DFT results

- KP (space group P212121): HSE computed maximum gap around the Fermi energy 1.760 eV, computed ε(lowest unoccupied) − ε(highest occupied) 1.760 eV
- C2IKN2 (space group C2/m): HSE computed maximum gap around the Fermi energy 5.861 eV, computed ε(lowest unoccupied) − ε(highest occupied) 5.861 eV
- Al2InN5Sc2 (space group Imm2): DD-r2SCANH+SOC computed maximum gap around the Fermi energy 2.809 eV, computed ε(lowest unoccupied) − ε(highest occupied) 2.809 eV
- As5Ga2In5P2 (space group Imm2), As_In (q = 0) defect (next to 3 As and 1 P), 28-atom cell: M06-SX computed maximum gap around the Fermi energy 0.598 eV, computed ε(lowest unoccupied) − ε(highest occupied) 0.598 eV
- Mg3ZnO4 (space group C2/m), neutral O vacancy (site 3 of 4), 32-atom cell: DFT-LDA computed maximum gap around the Fermi energy 1.211 eV, computed ε(lowest unoccupied) − ε(highest occupied) 1.211 eV
- Al2InN6Sc3 (space group Pmmm): HSE computed maximum gap around the Fermi energy 1.899 eV, computed ε(lowest unoccupied) − ε(highest occupied) 1.899 eV
- Cd5ZnS5Te (space group Cm), neutral S vacancy (site 3 of 5), 36-atom cell: GW (G₀W₀@r2SCAN) computed maximum gap around the Fermi energy 1.918 eV, computed ε(lowest unoccupied) − ε(highest occupied) 1.918 eV
- H6LaNaRu (space group F-43m): SOGGA computed maximum gap around the Fermi energy 2.176 eV, computed ε(lowest unoccupied) − ε(highest occupied) 2.176 eV
- LiNbO3-type lithium tantalate, Al_Li defect, 1 in 8: TASK computed maximum gap around the Fermi energy 4.383 eV, computed ε(lowest unoccupied) − ε(highest occupied) 0.000 eV [experimental value: undoped LiTaO3 (R3c): band gap 4.8 eV (powder, UV-vis diffuse reflectance)]
- Cd2S3Se3Zn4 (space group P3m1): r2SCAN+D4 computed maximum gap around the Fermi energy 1.202 eV, computed ε(lowest unoccupied) − ε(highest occupied) 1.202 eV
- kesterite Cu2ZnGeS4 (space group I-4), Ca substituting for Zn, 1 in 5: GGA-PBEsol computed maximum gap around the Fermi energy 0.637 eV, computed ε(lowest unoccupied) − ε(highest occupied) 0.637 eV [experimental value: undoped Cu2ZnGeS4 (I-4): band gap 2.25 eV (single crystal, spectroscopic ellipsometry at room temperature)]
- HgZn2S2Se (space group P3m1), Tl substituting for Hg, 1 in 4: SCAN (remark: doubtful: the moment doesn't fit the electron count, so bands are partly filled on this k-mesh) computed maximum gap around the Fermi energy 0.302 eV, computed ε(lowest unoccupied) − ε(highest occupied) 0.000 eV
- SnHfSe3 (space group P-1): HSE computed maximum gap around the Fermi energy 0.435 eV, computed ε(lowest unoccupied) − ε(highest occupied) 0.435 eV
- C4CdHgN4Se4 (space group P1), S_Se defect, 1 in 8: HSE computed maximum gap around the Fermi energy 3.307 eV, computed ε(lowest unoccupied) − ε(highest occupied) 3.307 eV
- indium monoxide (space group I4/mmm), Pb_In defect, 10% Pb: BEEF-vdW (remark: doubtful: the moment doesn't fit the electron count, so bands are partly filled on this k-mesh) computed maximum gap around the Fermi energy 0.701 eV, computed ε(lowest unoccupied) − ε(highest occupied) 0.000 eV
- palmierite-type strontium orthovanadate, Sn_V defect, 25% Sn: sX-LDA computed maximum gap around the Fermi energy 3.177 eV, total magnetic moment per cell 1 Bohr magnetons [experimental value: undoped Sr3V2O8 (R-3m): optical gap 3.75 eV (powder, diffuse reflectance edge)]
- BrClLi2 (space group P-4m2), S_Br defect, 1 in 8: HSE computed maximum gap around the Fermi energy 4.091 eV, computed ε(lowest unoccupied) − ε(highest occupied) 1.431 eV, total magnetic moment per cell 1 Bohr magnetons, maximum site-projected spin moment 0.504 Bohr magnetons
- dimagnesium carbide (space group Fm-3m), Pd_Mg defect, 6.25% Pd: GGA-PBEsol computed maximum gap around the Fermi energy 1.002 eV, computed ε(lowest unoccupied) − ε(highest occupied) 0.000 eV
- CCuNS (space group P6_3mc), Zr_Cu defect, 1 in 8: r²SCAN computed maximum gap around the Fermi energy 0.930 eV, computed ε(lowest unoccupied) − ε(highest occupied) 0.562 eV [experimental value: undoped CCuNS (P63mc): band gap 3.6 eV]
- Ag3Cl4Cu (space group I-42m), Pb_Cu defect, 1 in 4: GGA-PBEsol computed maximum gap around the Fermi energy 0.272 eV, computed ε(lowest unoccupied) − ε(highest occupied) 0.000 eV
- In3N8Sc3Y2 (space group Cmm2), P_N defect (next to 1 In, 3 Sc and 2 Y), 1 in 16: DD-r2SCANH computed maximum gap around the Fermi energy 2.117 eV, computed ε(lowest unoccupied) − ε(highest occupied) 2.117 eV
- AsGa2In3P4 (space group I-4m2): HSE computed maximum gap around the Fermi energy 1.375 eV, computed ε(lowest unoccupied) − ε(highest occupied) 1.375 eV
- Cl5FRb2Re (space group I4mm): HSE computed maximum gap around the Fermi energy 2.779 eV, computed ε(lowest unoccupied) − ε(highest occupied) 2.779 eV, maximum site-projected spin moment 1.677 Bohr magnetons
- AlNaO6Pb2 (space group R3), Pd_Na defect, 1 in 4: DD-PBE0 (remark: doubtful: the moment doesn't fit the electron count, so bands are partly filled on this k-mesh) computed maximum gap around the Fermi energy 0.618 eV, computed ε(lowest unoccupied) − ε(highest occupied) 0.000 eV, total magnetic moment per cell 2 Bohr magnetons, maximum site-projected spin moment 1.340 Bohr magnetons